HISS run on Y₂PtZn (space group P4/mmm) finished: elastic constant C13 = 59.18 GPa, elastic constant C33 = 133.6 GPa, elastic constant C44 = 41.81 GPa, Poisson's ratio (Hill average) = 0.287, longitudinal speed of sound in a polycrystal = 4.180 km/s, transverse speed of sound in a polycrystal = 2.285 km/s
r²SCAN+rVV10 run on Ni₂AuCuIn₂ (space group P6̄m2) finished: formation energy = 0.06 eV per atom
DFT-PBEsol run on NbIr (space group Pmma) finished: density of states within about 0.4 eV of the Fermi level = 0.846 states/eV per atom
GW (G₀W₀@HSE06) run on Xe (space group Im3̄m), at 1 GPa finished: computed smallest direct gap = 9.518 eV, median energy of the optical transitions = 13.11 eV; vs measured: Xe (Fm-3m) at ambient pressure: band gap 9.3 eV (exciton series limit in absorption and reflection)
DFT (r2SCAN) run on Sc₂MnGeO₆ (space group R3) finished: computed band gap = 2.44 eV
hybrid DFT (HSE06) run on ordered Mg₀.₅Cd₀.₅O (space group P4/nmm) (remark: doubtful: it includes the strain energy of another functional's geometry) finished: formation energy = -1.83 eV per atom
hybrid DFT (HSE06) run on Sc2NiGaO6 (space group R3), on the lattice of Sc2NiAlO6 finished: magnetic moment = 0.10 μB per atom
DFT (r2SCAN) run on CrZr₂NbN₄ (space group C2/m) finished: computed band gap = 0.00 eV